Within PBEsol, zinc-blende-type ZnS alloyed with Cd at a cation fraction of 25% (stress-free, one quasi-random Zn36Cd12S48 cell) (remark: not checked against measurements) is found to have a lattice constant a of 5.470 Å.
layered-hexagonal AlN (constrained flat) with O at a 6.25% anion-site fraction and cation vacancies at a 2.08% cation-site fraction for charge balance (clamped to the wurtzite phase's (0001) plane at +2% biaxial strain, Al47N45O3 cell) was studied in PBEsol (remark: not checked against measurements), where its lattice constant a equals 3.176 Å and its lattice constant c equals 4.288 Å.
Within r2SCAN, zinc blende GaN with Mg on 8.33% of the cation sites and Sn on 8.33% of the cation sites (stress-free, one quasi-random Ga40Mg4Sn4N48 cell) (remark: not checked against measurements) is found to have a lattice constant a of 4.551 Å.
Within LDA, layered hexagonal (held flat) GaN with Mg on 12.5% of the cation sites and Ge on 12.5% of the cation sites (stress-free, one quasi-random Ga36Mg6Ge6N48 cell) (remark: not checked against measurements) is found to have a lattice constant a of 3.311 Å and a lattice constant c of 4.570 Å.
polar orthorhombic (Pca21) ZrO2 with Ca on 6.25% of the cation sites and compensating vacancies on 3.12% of the O sites ((001) film at 0% biaxial strain, one quasi-random Zr30Ca2O62 cell) was studied in r2SCAN (remark: not checked against measurements; the polar phase is strongly distorted), where its lattice constant a equals 5.239 Å, its lattice constant b equals 5.101 Å and its lattice constant c equals 5.147 Å.
Mg-Hf co-doped h-BN-like AlN (16.7% Mg, 16.7% Hf of cation sites), constrained to be planar (clamped to the wurtzite phase's (0001) plane at +1% biaxial strain, one quasi-random Al32Mg8Hf8N48 cell) was studied in PBEsol (remark: not checked against measurements), where its lattice constant a equals 3.276 Å and its lattice constant c equals 4.453 Å.
zinc blende Zn0.67Mg0.33O with Be on 4.17% of the cation sites (stress-free, one quasi-random Zn30Mg16Be2O48 cell) was studied in r2SCAN (remark: not checked against measurements), where its lattice constant a equals 4.520 Å.
Within LDA, Zn-Hf co-doped h-BN-like AlN (16.7% Zn, 16.7% Hf of cation sites), constrained to be planar (clamped to the wurtzite phase's (0001) plane at -1% biaxial strain, one quasi-random Al32Zn8Hf8N48 cell) (remark: not checked against measurements) is found to have a lattice constant a of 3.161 Å and a lattice constant c of 4.616 Å.
perovskite BaZrO$_{3}$ with 1 Zr replaced by Ga and 1 O by F in a supercell of 8 formula units (lowest arrangement found, stress-free, space group P1, pseudocubic axes a ≤ b ≤ c) was studied in PBEsol (remark: not checked against measurements; its symmetry isn't settled), where its lattice constant a equals 4.141 Å, its lattice constant b equals 4.141 Å, its lattice constant c equals 4.193 Å, its volume per formula unit equals 71.91 Å³ and its mean bond angle at the anions that join octahedra equals 173.6 degrees.
the polar Pca2₁ phase of HfO$_{2}$ with 3.12 cat.% Ca and 3.12 cat.% W (stress-free, one quasi-random Hf30CaWO64 cell) was studied in LDA (remark: not checked against measurements), where its lattice constant a equals 5.185 Å, its lattice constant b equals 4.982 Å and its lattice constant c equals 5.004 Å.
Within PBEsol, a coherent rutile TiO$_{2}$/HfO$_{2}$ multilayer with periodic (101) stacking (3 and 1 cation planes in turn, stress-free, space group Pc, the ideal rutile cell's axes) (remark: not checked against measurements; the rutile cell can't hold a distortion that may lower it) is found to have a lattice constant a of 4.651 Å, a lattice constant b of 4.665 Å, a lattice constant c of 3.012 Å, a volume per formula unit of 32.67 Å³ and a largest deviation of a cell angle from 90° of 0.2 degrees.
Within r²SCAN+rVV10, Mg-Ti co-doped h-BN-like AlN (16.7% Mg, 16.7% Ti of cation sites), constrained to be planar (clamped to the wurtzite phase's (0001) plane at 0% biaxial strain, one quasi-random Al32Mg8Ti8N48 cell) (remark: not checked against measurements) is found to have a lattice constant a of 3.186 Å and a lattice constant c of 4.406 Å.
Within LDA, perovskite BaTiO$_{3}$ with 1 Ba replaced by Ca and 1 Ti by Zr in a supercell of 8 formula units (one quasi-random cell, stress-free, space group R3m, pseudocubic axes a ≤ b ≤ c) (remark: not checked against measurements) is found to have a lattice constant a of 3.965 Å, a lattice constant b of 3.965 Å, a lattice constant c of 3.965 Å, a volume per formula unit of 62.33 Å³, a mean bond angle at the anions that join octahedra of 173.0 degrees and a largest deviation of a cell angle from 90° of 0.2 degrees.
HfO$_{2}$ (polar orthorhombic Pca2₁) doped with Y on 12.5% of the cation sublattice and charge-balanced by vacancies on 3.12% of O sites ((111) film at -2% biaxial strain, one quasi-random Hf28Y4O62 cell) was studied in LDA (remark: not checked against measurements), where its lattice constant a equals 5.142 Å, its lattice constant b equals 4.990 Å and its lattice constant c equals 5.047 Å.
Within PBEsol, Ag$_{2}$Ca (#74) is found to have a lattice constant a of 4.6464 Å, a lattice constant b of 7.1549 Å and a lattice constant c of 8.0455 Å. In the lab, Ag2Ca (Imma) shows a = 4.68, b = 7.26, c = 8.14 Å (diffraction, on the paper's own axes).
the 180-degree domain wall lying in (010) in ferroelectric Pca21 Hf$_{0.944}$Y$_{0.028}$Nb$_{0.028}$O$_{2}$ (with the tetragonal pattern kept and the polar layers in register, one random arrangement of 216 sites) was studied in r²SCAN+rVV10, where its lattice constant a (of a single domain) equals 5.236 Å, its lattice constant b (of a single domain) equals 5.025 Å and its lattice constant c (of a single domain) equals 5.049 Å.
perovskite BaTiO3 with 4 Bi for Ba and 4 Sc for Ti in 8 formula units (one quasi-random cell, stress-free, space group Cc, pseudocubic axes a ≤ b ≤ c) was studied in LDA (remark: not checked against measurements), where its lattice constant a equals 3.958 Å, its lattice constant b equals 3.958 Å, its lattice constant c equals 4.132 Å, its volume per formula unit equals 64.72 Å³, its mean bond angle at the anions that join octahedra equals 163.3 degrees and its largest deviation of a cell angle from 90° equals 0.4 degrees.
Within r2SCAN, wurtzite GaN with Ca on 8.33% of the cation sites and Nb on 4.17% of the cation sites (stress-free, one quasi-random Ga42Ca4Nb2N48 cell) (remark: not checked against measurements) is found to have a lattice constant a of 3.247 Å and a lattice constant c of 5.233 Å.
perovskite BaTiO$_{3}$ with 1 Mg substituting for Ti and 1 O vacancy per 8 formula units (lowest arrangement found, stress-free, space group Cm, pseudocubic axes a ≤ b ≤ c) was studied in r²SCAN+rVV10 (remark: not checked against measurements), where its lattice constant a equals 3.988 Å, its lattice constant b equals 3.988 Å, its lattice constant c equals 4.053 Å, its volume per formula unit equals 64.46 Å³, its mean bond angle at the anions that join octahedra equals 172.5 degrees and its largest deviation of a cell angle from 90° equals 0.1 degrees.
Ge-doped wurtzite Zn$_{0.67}$Mg$_{0.33}$O with Ge on 4.17% of cation sites and charge-compensating vacancies on 4.17% of cation sites (stress-free, one quasi-random Zn28Mg16Ge2O48 cell) was studied in HSE06 (remark: not checked against measurements), where its lattice constant a equals 3.263 Å and its lattice constant c equals 5.162 Å.
Within r2SCAN, Zn-Si co-doped h-BN-like GaN (16.7% Zn, 16.7% Si of cation sites), constrained to be planar (clamped to the wurtzite phase's (0001) plane at +2% biaxial strain, one quasi-random Ga32Zn8Si8N48 cell) (remark: not checked against measurements) is found to have a lattice constant a of 3.218 Å and a lattice constant c of 4.861 Å.
Within r2SCAN, GaN, layered hexagonal, buckling suppressed by constraint, In dopant on 16.7% of cation sites (clamped to the wurtzite phase's (0001) plane at +1% biaxial strain, one quasi-random Ga40In8N48 cell) (remark: not checked against measurements) is found to have a lattice constant a of 3.276 Å and a lattice constant c of 5.119 Å.
Within LDA, anatase-phase TiO$_{2}$ with 1 Y substituted for Ti and 1 Li inserted interstitially in a cell of 16 formula units (lowest arrangement found, stress-free, space group P1, the ideal anatase cell's axes a ≤ b) (remark: not checked against measurements) is found to have a lattice constant a of 3.778 Å, a lattice constant b of 3.794 Å, a lattice constant c of 9.530 Å, a volume per formula unit of 34.15 Å³ and a largest deviation of a cell angle from 90° of 0.1 degrees.
perovskite SrTiO$_{3}$ with 3 Sr replaced by Nd and 3 Ti by Al in a supercell of 8 formula units (one quasi-random cell, stress-free, space group P1, pseudocubic axes a ≤ b ≤ c) was studied in PBEsol (remark: not checked against measurements), where its lattice constant a equals 3.819 Å, its lattice constant b equals 3.827 Å, its lattice constant c equals 3.857 Å, its volume per formula unit equals 56.37 Å³, its mean bond angle at the anions that join octahedra equals 166.3 degrees and its largest deviation of a cell angle from 90° equals 0.2 degrees.
perovskite SrHfO$_{3}$ with 1 Hf replaced by In and 1 O by F in a supercell of 8 formula units (lowest arrangement found, stress-free, space group P1, pseudocubic axes a ≤ b ≤ c) was studied in r²SCAN+rVV10 (remark: not checked against measurements), where its lattice constant a equals 4.080 Å, its lattice constant b equals 4.080 Å, its lattice constant c equals 4.090 Å, its volume per formula unit equals 68.08 Å³, its mean bond angle at the anions that join octahedra equals 156.5 degrees and its largest deviation of a cell angle from 90° equals 0.3 degrees.
oxygen-deficient Y-doped rutile TiO$_{2}$ (2 Ti-site Y and 1 O vacancy in 8 f.u.) (lowest arrangement found, (110) film clamped to the lattice of SnO2, space group Imm2, the ideal rutile cell's axes a ≤ b) was studied in r²SCAN+rVV10 (remark: not checked against measurements; for one orientation of the dopants; the film keeps a shear from its dopants' order), where its lattice constant a equals 4.723 Å, its lattice constant b equals 4.723 Å and its lattice constant c equals 3.207 Å.
Mg/Si co-doped zinc-blende Al$_{0.75}$Sc$_{0.25}$N (4.17% Mg and 4.17% Si, as fractions of cation sites) (stress-free, one quasi-random Al32Sc12Si2Mg2N48 cell) was studied in r2SCAN (remark: not checked against measurements), where its lattice constant a equals 4.500 Å.
Within r2SCAN, titanium monosilicide (#62) (axes b < c < a) is found to have a lattice constant a of 6.507 Å and a lattice constant c of 4.990 Å.
Within r2SCAN, polar orthorhombic (Pca21) Hf0.5Zr0.5O2 with Y on 6.25% of the cation sites and H on 3.12% of the anion sites (stress-free, one quasi-random Hf15Zr15Y2O62H2 cell) (remark: not checked against measurements) is found to have a lattice constant a of 5.274 Å, a lattice constant b of 5.064 Å and a lattice constant c of 5.098 Å.
Ca-Ti co-doped h-BN-like GaN (8.33% Ca, 8.33% Ti of cation sites), constrained to be planar (clamped to the wurtzite phase's (0001) plane at -2% biaxial strain, one quasi-random Ga40Ca4Ti4N48 cell) was studied in PBEsol (remark: not checked against measurements), where its lattice constant a equals 3.178 Å and its lattice constant c equals 5.295 Å.
perovskite SrHfO3 with 1 Mg for Hf and 1 W for Hf in 8 formula units (lowest arrangement found, stress-free, space group P-1, pseudocubic axes a ≤ b ≤ c) was studied in LDA (remark: not checked against measurements), where its lattice constant a equals 4.007 Å, its lattice constant b equals 4.011 Å, its lattice constant c equals 4.015 Å, its volume per formula unit equals 64.52 Å³, its mean bond angle at the anions that join octahedra equals 157.3 degrees and its largest deviation of a cell angle from 90° equals 0.3 degrees.
Within r2SCAN, calcium-doped wurtzite ZnO (25% of cation sites) ((0001) film at +2% biaxial strain, one quasi-random Zn36Ca12O48 cell) (remark: not checked against measurements) is found to have a lattice constant a of 3.446 Å and a lattice constant c of 5.080 Å.